CuMgInTe3 [Cm] by GW (G0W0@r2SCAN) → theoretical band gap E_g 1.54 eV
cubic WAg2O4, with r2SCAN cell and atomic positions by G0W0@r2SCAN → theoretical band gap E_g 3.85 eV; vs experiment: band gap = 3.21 eV (powder, diffuse reflectance)
sodium manganese sulfide NaMn5S8 [No. 1] by HSE06 → theoretical band gap E_g 0.85 eV
SrCu2GeSe4 [Ama2] by GW (G0W0@r2SCAN) → theoretical band gap E_g 1.76 eV
strontium bismuth oxide Sr4BiO6 [No. 167] by HSE06 → theoretical band gap E_g 1.15 eV
K2LiMnCl6 [P-3m1] by HSE06 → theoretical band gap E_g 0.85 eV
Rb2PaWO6 [Fm-3m] by HSE06 → theoretical band gap E_g 0.38 eV
Ba4Al5 [P63/mmc] by r2SCAN → theoretical band gap E_g 0.00 eV
Na3Ca2ZrO6 [C2/m] by HSE06 → theoretical band gap E_g 0.11 eV
alpha-V2O5 [Pmmn], on the r2SCAN+rVV10 structure by G0W0@HSE06 → theoretical band gap E_g 3.55 eV; vs experiment: band gap = 2.06 eV (powder, diffuse reflectance)
monazite-type CrSrO4, with r2SCAN cell and atomic positions by G0W0@PBE → theoretical band gap E_g 5.04 eV; vs experiment: band gap = 2.44 eV
Li3NiP2O8 [No. 12] by HSE06 → theoretical band gap E_g 0.87 eV
AgBi3O6 [P2/m] by GW (G0W0@r2SCAN) → theoretical band gap E_g 1.47 eV
rubidium indium sulfide Rb6InS4 [No. 186] by r2SCAN+rVV10 → theoretical band gap E_g 0.41 eV
Pb2Cs2SeS2 [No. 12] by HSE06 → theoretical band gap E_g 1.43 eV
barium platinum indium oxide Ba2PtInO6 [No. 225] by HSE06 → theoretical band gap E_g 0.50 eV